Calculated properties

- α-CV2: DFT-r2SCAN a-axis lattice constant 4.511 Å, unit-cell parameter b 5.736 Å, unit cell dimension c 5.004 Å, D_calc 5.843 g/cm3, mean NN distance 2.001 Å, shortest nearest-neighbor distance 2.001 Å [experiment: a = 4.57, b = 5.742, c = 5.026 Å (diffraction, on the paper's own axes); CV2 (hexagonal, P63/mmc): density 5.75 g/cm³ (theoretical (fully dense))]
- Hf2NbSb (P4/mmm), Ta substituting for Nb, 1 in 8: OFR2 electronic density of states near the Fermi level (within about 0.4 eV) 0.650 states/eV per atom
- strontium zirconate (C2/c), (001) facet, 8.3 Å thick: DFT-r2SCAN E_vac − E_CBM 1.98 eV
- Pt8Ag (P-31m): r2SCAN+SOC volume 15.4 Å³/atom